Calculated properties

* VAg2 [Immm]: RPA@PBEsol (remark: not the ground state; doubtful: it includes the strain energy of another functional's geometry) enthalpy of formation 0.34 eV atom⁻¹
* Cu2ZnI4 [Fmm2]: MACE-MPA-0+D3(BJ) (machine-learned potential) atomic volume 30.1 A^3/atom
* TaGe [P213]: HSE06 (remark: doubtful: it includes the strain energy of another functional's geometry) enthalpy of formation -0.39 eV atom⁻¹
* C12H10Cl2HgN2O4 [P-1]: r2SCAN+D3(BJ) (remark: doubtful) hole effective mass (harmonic mean over directions) 2.043 mₑ
* Ca2Al2Se5 [P-3m1]: HSE06+D3 calculated E_gap 1.76 eV
* Ba3BiAs4 [Immm]: BEEF-vdW calculated E_gap 0.00 eV
* Pb4O2TeSe [Amm2]: r²SCAN optical absorption threshold at 10 per micron 1.512 eV, reflectivity at 589 nm 39.11 %, optical constant n at 589 nm 3.764, imaginary part of the refractive index at 589 nm 1.425, optical constant n at 193 nm 1.015, imaginary part of the refractive index at 193 nm 1.653
* CuAgCdGeSe2Te2 [P1], [010] axis strained uniaxially by -1%: r²SCAN strain energy 0.314 meV/atom, σ (uniaxial, tension positive) -0.332 GPa
* PtNiAl2 [Pm-3m]: PBEsol density of states N(E) averaged over approximately E_F ± 0.4 eV 0.419 states/eV per atom, highest Γ-point phonon frequency of the simulation cell 372.3 cm^-1
* CuNCO [Pm]: rev-vdW-DF2 softest optical mode frequency at q = 0 (negative if unstable) 45.85 cm^-1, optical absorption threshold at 10 per micron 1.971 eV, reflectivity at 589 nm 29.43 %, optical constant n at 589 nm 3.207, imaginary part of the refractive index at 589 nm 0.691, optical constant n at 193 nm 1.259
* ZnHfF6 [P-31c]: OFR2 (remark: doubtful) hole effective mass (harmonic mean over directions) 2.784 mₑ
* FePt4Zn [P4/mmm]: PBEsol+DMFT maximum long-time d-shell magnetic moment in the paramagnetic phase 2.606 μ_B, largest equal-time local magnetic moment of any d shell 2.825 μ_B
* Y4Ir3Au [P4/mmm]: HSE06 calculated E_gap 0.00 eV
* Mg2AsSb3 [Cmc21]: PBEsol atomic volume 32.0 A^3/atom
* Sr8NbRuO12 [R-3]: MACE-MPA-0 (machine-learned potential) (remark: without LO-TO splitting) maximum zone-center phonon frequency (no LO-TO splitting) 624 cm^-1
* Mo3Co4Ni5 [P4/mmm]: MACE-MPA-0 (machine-learned potential) atomic volume 11.8 A^3/atom
* C20H10N4O2 [P-1], at 3 GPa: r2SCAN+rVV10 atomic volume 8.7 A^3/atom [measured: C20H10N4O2 (P-1) at ambient pressure: volume = 10.30 Å³/atom (296 K, diffraction)]
* MgRh6Pt [C2/m], under 2.5 GPa pressure: MACE-MPA-0 (machine-learned potential) atomic volume 14.3 A^3/atom
* Zr2FeSi2 [C2/m], [001] axis strained uniaxially by -0.5%: HSE06 calculated E_gap 0.00 eV
* HgO [R3m], in the unit cell of CdO: r²SCAN mean nearest-neighbor separation 2.190 angstrom, ⟨d⟩ from the Hg site to its 4 NNs 2.208 angstrom
* Ag3HfF7 [R3m]: PET-MAD-S 1.6 (machine-learned potential) (remark: without LO-TO splitting) maximum zone-center phonon frequency (no LO-TO splitting) 557 cm^-1
* Sr2HfTiO6 [P4/mmm], under 2.5 GPa pressure: G0W0+BSE reflectivity at 589 nm 14.34 %, optical constant n at 589 nm 2.219
* Ti3Rh6SnPb2 [Immm]: MACE-MPA-0 (machine-learned potential) softest optical mode frequency at q = 0 (negative if unstable) 69.95 cm^-1
* Cd2InSbO6 [R3]: sX-LDA calculated minimum vertical band gap 2.256 eV